Ag2ReCl6 (R-3, no. 148) (biaxially strained by -2.4% in the (0001) plane) was studied in MS2, where its highest spin moment of any atom equals 2.301 Bohr magnetons.
Within GW (G₀W₀@PBE), Mo2Se3Te (P3m1, no. 156) is found to have a calculated electronic band gap of 0.98 eV. As measured, Mo2Se3Te (alloy, P63/mmc) has an optical gap of 1.42 eV (1 layer, photoluminescence peak).
Within GLLB-SC, CaBaOSe (P4/mmm, no. 123) (at 4.5 gigapascals) is found to have a calculated smallest direct gap of 3.749 eV.
La4Se3S2O2 (Amm2, no. 38) (at 1 gigapascals) was studied in PW91, where its mean atomic volume equals 25.2 A^3/atom.